First-principles data

Formula & Space group & System & Theory & Remark & Result & expt. \\
\hline
AgCuAl$_3$ & Cm & - & PET-OMAD-S (machine-learned potential) & - & isotropic shear modulus μ (Hill approximation) 33.66 GPa; Hill-averaged Young's modulus 90.73 GPa; Voigt-Reuss-Hill Poisson ratio ν$_{VRH}$ 0.348; polycrystalline longitudinal elastic wave velocity v$_l$ 5.085 km/s; polycrystalline transverse sound velocity 2.456 km/s; elastic Debye temperature θ$_D$ 333.1 K & - \\
AgInFe$_4$O$_8$ & F$\bar{4}$3m & - & MACE-MPA-0 (machine-learned potential) & not the ground state & isotropic shear modulus μ (Hill approximation) 40.40 GPa; Hill-averaged Young's modulus 110.4 GPa; elastic tensor component C$_{11}$ 173.6 GPa; elastic tensor component C$_{12}$ 119.4 GPa; elastic tensor component C$_{44}$ 52.80 GPa & - \\
Al$_4$AsP$_3$ & P$\bar{4}$3m & - & MACE-MPA-0+D3(BJ) (machine-learned potential) & - & isotropic shear modulus μ (Hill approximation) 42.25 GPa; Hill-averaged Young's modulus 111.2 GPa; elastic tensor component C$_{11}$ 133.4 GPa; elastic tensor component C$_{12}$ 83.74 GPa; elastic tensor component C$_{44}$ 60.36 GPa; Voigt-Reuss-Hill Poisson ratio ν$_{VRH}$ 0.315 & - \\
Na3ZrF8 & Cmcm & - & SevenNet-l3i5+D3(BJ) (machine-learned potential) & - & isotropic shear modulus μ (Hill approximation) 13.75 GPa; Hill-averaged Young's modulus 35.75 GPa; Voigt-Reuss-Hill Poisson ratio ν$_{VRH}$ 0.300; polycrystalline longitudinal elastic wave velocity v$_l$ 4.174 km/s; polycrystalline transverse sound velocity 2.232 km/s; elastic Debye temperature θ$_D$ 296.7 K & - \\
Fe2CTe & Pmc21 & - & PET-OMat-S (machine-learned potential) & - & isotropic shear modulus μ (Hill approximation) 54.37 GPa; Hill-averaged Young's modulus 138.6 GPa; Voigt-Reuss-Hill Poisson ratio ν$_{VRH}$ 0.275; polycrystalline longitudinal elastic wave velocity v$_l$ 4.645 km/s; polycrystalline transverse sound velocity 2.590 km/s; elastic Debye temperature θ$_D$ 366.3 K & - \\
In3GaAs3Sb & Amm2 & - & DFT-PBEsol & - & isotropic shear modulus μ (Hill approximation) 25.63 GPa; Hill-averaged Young's modulus 66.15 GPa; Voigt-Reuss-Hill Poisson ratio ν$_{VRH}$ 0.290; Vickers hardness (empirical model) 3.871 GPa; polycrystalline longitudinal elastic wave velocity v$_l$ 3.948 km/s; polycrystalline transverse sound velocity 2.146 km/s & - \\
cubic BaTiO$_3$ & - & - & DFT-PBE & - & isotropic shear modulus μ (Hill approximation) 106.2 GPa; Hill-averaged Young's modulus 261.9 GPa; elastic tensor component C$_{11}$ 281.8 GPa; elastic tensor component C$_{12}$ 104.9 GPa; elastic tensor component C$_{44}$ 119.9 GPa & Young's modulus 120 GPa (cubic, ceramic, above Tc), C11 214 GPa (cubic), C12 140 GPa (cubic), C44 119 GPa (cubic); BaTiO3 (P4mm): shear modulus 37 GPa (298 K) \\
Cd$_3$S$_2$Se & Imm2 & - & Stillinger-Weber (force field) & - & isotropic shear modulus μ (Hill approximation) 37.78 GPa; Hill-averaged Young's modulus 93.25 GPa; Voigt-Reuss-Hill Poisson ratio ν$_{VRH}$ 0.234; polycrystalline longitudinal elastic wave velocity v$_l$ 4.592 km/s; polycrystalline transverse sound velocity 2.705 km/s; elastic Debye temperature θ$_D$ 302.2 K & - \\
In$_4$PAs$_3$ & P3m1 & - & DFT (LDA) & doubtful & isotropic shear modulus μ (Hill approximation) 25.01 GPa; Hill-averaged Young's modulus 66.12 GPa; elastic tensor component C$_{11}$ 95.55 GPa; elastic tensor component C$_{12}$ 53.40 GPa; elastic tensor component C$_{13}$ 34.45 GPa; elastic tensor component C$_{33}$ 121.0 GPa & - \\
Ta$_5$WC$_2$N$_4$ & Cm & - & PET-OMat-S (machine-learned potential) & - & isotropic shear modulus μ (Hill approximation) 174.0 GPa; Hill-averaged Young's modulus 437.9 GPa; Voigt-Reuss-Hill Poisson ratio ν$_{VRH}$ 0.258; polycrystalline longitudinal elastic wave velocity v$_l$ 6.194 km/s; polycrystalline transverse sound velocity 3.536 km/s; elastic Debye temperature θ$_D$ 516.5 K & - \\
Ti$_2$AlN$_3$ & P6$_3$mc & - & MACE-MPA-0 (machine-learned potential) & - & isotropic shear modulus μ (Hill approximation) 66.10 GPa; Hill-averaged Young's modulus 177.8 GPa; elastic tensor component C$_{11}$ 295.0 GPa; elastic tensor component C$_{12}$ 129.7 GPa; elastic tensor component C$_{13}$ 159.1 GPa; elastic tensor component C$_{33}$ 235.0 GPa & - \\
PbSnO$_3$ & Cmcm & constrained to the PbGeO$_3$ lattice & r²SCAN+rVV10 & - & isotropic shear modulus μ (Hill approximation) 76.12 GPa; Hill-averaged Young's modulus 206.8 GPa; Voigt-Reuss-Hill Poisson ratio ν$_{VRH}$ 0.359; polycrystalline longitudinal elastic wave velocity v$_l$ 5.794 km/s; polycrystalline transverse sound velocity 2.720 km/s & - \\
SnGeO4 & P-421m & - & rigid-ion Morse (force field) & - & isotropic shear modulus μ (Hill approximation) 139.3 GPa; Hill-averaged Young's modulus 351.1 GPa; elastic tensor component C$_{11}$ 366.4 GPa; elastic tensor component C$_{12}$ 189.2 GPa; elastic tensor component C$_{13}$ 147.5 GPa; elastic tensor component C$_{33}$ 504.7 GPa & - \\
geikielite (MgTiO$_3$) & - & - & MACE-MPA-0 (machine-learned potential) & - & isotropic shear modulus μ (Hill approximation) 85.57 GPa; Hill-averaged Young's modulus 218.0 GPa; elastic tensor component C$_{11}$ 318.5 GPa; elastic tensor component C$_{12}$ 130.2 GPa; elastic tensor component C$_{13}$ 79.05 GPa; elastic tensor component C$_{33}$ 254.2 GPa & - \\
Co2NiSn6 & P-3m1 & - & SevenNet-0 (machine-learned potential) & - & isotropic shear modulus μ (Hill approximation) 21.57 GPa; Hill-averaged Young's modulus 59.96 GPa; elastic tensor component C$_{11}$ 118.6 GPa; elastic tensor component C$_{12}$ 75.29 GPa; elastic tensor component C$_{13}$ 78.49 GPa; elastic tensor component C$_{33}$ 113.5 GPa & - \\
CuPt-ordered GaAlAs$_2$ & - & - & PET-MAD-S 1.6 (machine-learned potential) & - & isotropic shear modulus μ (Hill approximation) 40.19 GPa; Hill-averaged Young's modulus 100.4 GPa & - \\
VHf & Pm$\bar{3}$m & - & CHGNet 0.3.0 (machine-learned potential) & not the ground state & isotropic shear modulus μ (Hill approximation) 19.28 GPa; Hill-averaged Young's modulus 55.63 GPa; elastic tensor component C$_{11}$ 193.6 GPa; elastic tensor component C$_{12}$ 146.4 GPa; elastic tensor component C$_{44}$ 16.82 GPa; Voigt-Reuss-Hill Poisson ratio ν$_{VRH}$ 0.443 & - \\
Cu$_2$PtWO$_6$ & R$\bar{3}$ & - & PET-OMat-S (machine-learned potential) & - & isotropic shear modulus μ (Hill approximation) 70.14 GPa; Hill-averaged Young's modulus 187.0 GPa & - \\
InGaAlAs3 & Cm & - & PET-OMAD-S+D3(BJ) (machine-learned potential) & - & isotropic shear modulus μ (Hill approximation) 30.73 GPa; Hill-averaged Young's modulus 79.83 GPa; Voigt-Reuss-Hill Poisson ratio ν$_{VRH}$ 0.299; Vickers hardness (empirical model) 4.640 GPa; polycrystalline longitudinal elastic wave velocity v$_l$ 4.588 km/s; polycrystalline transverse sound velocity 2.458 km/s & - \\
CoPt2NiAl4 & Pm & - & SevenNet-l3i5 (machine-learned potential) & - & isotropic shear modulus μ (Hill approximation) 49.82 GPa; Hill-averaged Young's modulus 136.1 GPa; Voigt-Reuss-Hill Poisson ratio ν$_{VRH}$ 0.366; polycrystalline longitudinal elastic wave velocity v$_l$ 4.978 km/s; polycrystalline transverse sound velocity 2.291 km/s; elastic Debye temperature θ$_D$ 323.0 K & - \\
Al$_3$P$_2$As & P3m1 & - & MACE-MPA-0 (machine-learned potential) & - & isotropic shear modulus μ (Hill approximation) 41.08 GPa; Hill-averaged Young's modulus 107.4 GPa; elastic tensor component C$_{11}$ 157.2 GPa; elastic tensor component C$_{12}$ 64.91 GPa; elastic tensor component C$_{13}$ 55.10 GPa; elastic tensor component C$_{33}$ 169.1 GPa & - \\
Li$_2$FeP$_2$Se$_6$ & P312 & - & PET-OMat-S (machine-learned potential) & - & isotropic shear modulus μ (Hill approximation) 17.73 GPa; Hill-averaged Young's modulus 45.09 GPa; elastic tensor component C$_{11}$ 83.08 GPa; elastic tensor component C$_{12}$ 33.77 GPa; elastic tensor component C$_{13}$ 12.18 GPa; elastic tensor component C$_{33}$ 40.57 GPa & - \\
Ba$_2$CaMoO$_6$ & I4/m & - & vdW-DF-C09 & - & isotropic shear modulus μ (Hill approximation) 30.78 GPa; Hill-averaged Young's modulus 85.24 GPa; elastic tensor component C$_{11}$ 205.1 GPa; elastic tensor component C$_{12}$ 84.36 GPa; elastic tensor component C$_{13}$ 74.19 GPa & - \\
K3PtO2 & P42/mnm & - & MACE-MPA-0 (machine-learned potential) & - & isotropic shear modulus μ (Hill approximation) 7.06 GPa; Hill-averaged Young's modulus 19.57 GPa; elastic tensor component C$_{11}$ 55.99 GPa; elastic tensor component C$_{12}$ 36.72 GPa; elastic tensor component C$_{13}$ 14.69 GPa; elastic tensor component C$_{33}$ 34.30 GPa & - \\
CsCaBr$_2$I & Pmma & - & DFT-PBE & - & isotropic shear modulus μ (Hill approximation) 9.49 GPa; Hill-averaged Young's modulus 24.16 GPa; Voigt-Reuss-Hill Poisson ratio ν$_{VRH}$ 0.274; polycrystalline longitudinal elastic wave velocity v$_l$ 2.881 km/s; polycrystalline transverse sound velocity 1.609 km/s & - \\
FeCoPtNi & Pmmm & - & PET-OMat-S (machine-learned potential) & - & isotropic shear modulus μ (Hill approximation) 96.43 GPa; Hill-averaged Young's modulus 245.1 GPa & - \\
Sn$_3$Si$_2$Ge$_5$ & R3m & - & MACE-MPA-0 (machine-learned potential) & - & isotropic shear modulus μ (Hill approximation) 25.89 GPa; Hill-averaged Young's modulus 68.32 GPa; elastic tensor component C$_{11}$ 104.6 GPa; elastic tensor component C$_{12}$ 48.69 GPa; elastic tensor component C$_{13}$ 39.06 GPa; elastic tensor component C$_{33}$ 105.2 GPa & - \\
TaNb5N6 & P-6 & - & MACE-MPA-0 (machine-learned potential) & - & isotropic shear modulus μ (Hill approximation) 99.97 GPa; Hill-averaged Young's modulus 272.3 GPa; elastic tensor component C$_{11}$ 443.7 GPa; elastic tensor component C$_{12}$ 282.6 GPa; elastic tensor component C$_{13}$ 238.1 GPa; elastic tensor component C$_{33}$ 560.3 GPa & - \\
GeSnSSe & P4/mmm & - & PET-MAD-S 1.6 (machine-learned potential) & - & isotropic shear modulus μ (Hill approximation) 29.07 GPa; Hill-averaged Young's modulus 73.98 GPa; elastic tensor component C$_{11}$ 92.83 GPa; elastic tensor component C$_{12}$ 56.97 GPa; elastic tensor component C$_{13}$ 15.07 GPa; elastic tensor component C$_{33}$ 127.9 GPa & - \\
RhAl$_3$ & R$\bar{3}$m & - & PET-OMat-S (machine-learned potential) & - & isotropic shear modulus μ (Hill approximation) 54.82 GPa; Hill-averaged Young's modulus 140.0 GPa; elastic tensor component C$_{11}$ 162.9 GPa; elastic tensor component C$_{12}$ 57.40 GPa; elastic tensor component C$_{13}$ 70.55 GPa; elastic tensor component C$_{33}$ 235.1 GPa & - \\
beta-Sn$_3$N$_4$ & - & - & PET-MAD-S 1.6 (machine-learned potential) & - & isotropic shear modulus μ (Hill approximation) 33.69 GPa; Hill-averaged Young's modulus 92.13 GPa; elastic tensor component C$_{11}$ 150.4 GPa; elastic tensor component C$_{12}$ 106.1 GPa; elastic tensor component C$_{13}$ 71.14 GPa; elastic tensor component C$_{33}$ 256.0 GPa & Sn3N4 (γ, spinel, Fd-3m): shear modulus 64 GPa (nanoindentation) \\
B20 CoSi & - & - & PET-OMat-S (machine-learned potential) & - & isotropic shear modulus μ (Hill approximation) 116.1 GPa; Hill-averaged Young's modulus 295.8 GPa; elastic tensor component C$_{11}$ 361.7 GPa; elastic tensor component C$_{12}$ 146.0 GPa; elastic tensor component C$_{44}$ 122.0 GPa; Voigt-Reuss-Hill Poisson ratio ν$_{VRH}$ 0.274 & C11 345.3 GPa (single crystal, 300 K), C12 131.3 GPa (single crystal, 300 K), C44 115.9 GPa (single crystal, 300 K) \\